Calculated properties

crystal  space group  system  method  result  observed
SnZr3Se6Te2  P3m1  at 4.5 GPa  rev-vdW-DF2  density of states within about 0.4 eV of the Fermi level 0.311 states/eV per atom  -
Sc5Co4In  P4/mmm  -  DFT-r2SCAN  net magnetic moment 0.16 μB/atom  -
trigonal Hf4Si2CN  P-3m1, No. 164  -  MACE-MPA-0 (machine-learned potential)  shear modulus (Hill average) 85.99 GPa; Young's modulus (Hill average) 218.2 GPa; elastic constant C11 246.5 GPa; elastic constant C12 104.2 GPa; elastic constant C13 115.1 GPa; elastic constant C33 254.0 GPa  -
NbSb6O12  R-3  -  DFT-PBEsol  density of states within about 0.4 eV of the Fermi level 0.336 states/eV per atom  -
monoclinic Sn2Si4GeC  Pm, No. 6  -  AM05  density of states within about 0.2 eV of the Fermi level 0.114 states/eV per atom  -
C4H3BrN2  P21/c  -  rVV10  volume 12.1 Å³/atom  volume = 12.61 Å³/atom (193 K, diffraction)
tetragonal UNiSn5  P4/mmm, No. 123  -  DFT (LDA)  volume 21.6 Å³/atom  -
hexagonal NiCuIn2  P-6m2, No. 187  -  DFT-r2SCAN  density 8.683 g/cm³; mean distance to the nearest neighbour 2.680 Å; lattice constant a 3.084 Å; lattice constant c 8.169 Å; mean distance from the Ni site to its 12 nearest neighbours 2.867 Å  -